Computed values

## Bi7Cu8TcO8Se8 in P4mm
DFT-r2SCAN results
density: 8.53 g/cm³
energy above competing phases: 62 meV/atom
cohesive energy: 3.68 eV/atom

## trigonal Pt$_{5}$Bi$_{2}$Sb$_{4}$ in P$\bar{3}$m1
r2SCAN+D4 results
shear modulus: 27 GPa
Young's modulus: 75 GPa

## tetragonal Cs$_{2}$SrNi$_{4}$Ge$_{4}$ in I4/mmm
r2SCAN+rVV10 results
computed band gap: 0.00 eV

## trigonal RbHf$_{6}$Ti$_{9}$C$_{12}$O$_{6}$ in P$\bar{3}$1m
DFT-r2SCAN results
density: 6.92 g/cm³
energy above competing phases: 64 meV/atom
cohesive energy: 7.23 eV/atom
states at Fermi level: 0.10 per eV per atom

## LaReO4F2 in P21/c, (100) surface
r2SCAN+rVV10 results
ionization energy: 9.33 eV

## KB5C in P4mm
r2SCAN+rVV10 results
volume: 9.9 Å³ per atom

## Cu2CdGeTeS3 in Cm
r2SCAN+rVV10 results
density: 5.18 g/cm³
energy above competing phases: 40 meV/atom
cohesive energy: 3.57 eV/atom

## orthorhombic Zr$_{2}$Si$_{3}$ in Pmma, (1 0 0)-oriented surface
DFT-r2SCAN results
work function: 3.99 eV

## hexagonal Zr$_{3}$Ni$_{2}$Si$_{3}$ in P$\bar{6}$2m, (30$\bar{3}$1)-oriented surface, without spin polarization
DFT-r2SCAN results
work function: 3.75 eV

## CuCr2Se4 in Fd-3m
DFT-r2SCAN results
volume: 19.9 Å³ per atom
observed: volume = 19.72 Å³/atom (293 K, diffraction)

## Mn2FeAlC in P4/mmm, (100) surface
RPBE results
adsorption energy of H by RPBE: -0.05 eV

## Mg10Ni3O16 in Cm
DFT-HSE06 results
computed least direct gap: 2.06 eV
density: 3.93 g/cm³
energy above competing phases: 106 meV/atom

## Sr2Ca3C3P2 in Pnma
DFT-r2SCAN results
volume: 20.4 Å³ per atom

## Pb2HfO6 in P42/mnm, (110) surface
DFT-r2SCAN results
surface energy: 1.04 J/m²

## cubic Co$_{2}$GaGe in Fm$\bar{3}$m
DFT-r2SCAN results
formation energy: -0.06 eV per atom

## tetragonal Mg$_{2}$SnS$_{4}$ in P4$_{1}$22
DFT-HSE06 results
computed band gap: 2.46 eV
observed: Mg2SnS4 (orthorhombic, Pnma): band gap = 2.05 eV (approximate)

## YSc2TlN in P4/mmm, (110) surface
DFT-r2SCAN results
surface energy: 1.54 J/m²

## orthorhombic ordered In$_{1.5}$Al$_{0.5}$O$_{3}$ in Pna2$_{1}$
DFT-r2SCAN results
shear modulus: 60 GPa
Young's modulus: 158 GPa

## Mo2Re3O2N8H5 in Cm, carriers: electrons
HSE06 with spin-orbit coupling where it matters, at 300 K results
density-of-states mass of the electrons in HSE06: 1.92 mₑ

## CuMoO4-III in P-1
DFT-r2SCAN results
density: 5.56 g/cm³
energy above competing phases: -7 meV/atom
cohesive energy: 5.13 eV/atom

## trigonal W$_{31}$N$_{48}$ in P$\bar{3}$1m
DFT-r2SCAN results
density: 12.20 g/cm³
energy above competing phases: 84 meV/atom
cohesive energy: 6.51 eV/atom
states at Fermi level: 0.22 per eV per atom

## Pd3S in Cmcm, (111) surface
DFT-r2SCAN results
surface energy: 1.15 J/m²

## Ni4GeAs in Pmn21
DFT-r2SCAN results
density: 8.73 g/cm³
energy above competing phases: 56 meV/atom
cohesive energy: 4.44 eV/atom
states at Fermi level: 0.55 per eV per atom

## chalcopyrite CuAlSe$_{2}$
r2SCAN+rVV10 results
mean surface energy of the equilibrium shape: 0.64 J/m²
share of the equilibrium shape on its main form of face: 39 %
flatness of the equilibrium shape: 1
elongation of the equilibrium shape: 1.23
sphericity of the equilibrium shape: 0.92
formation energy of a 5 nm particle: -0.627 eV per atom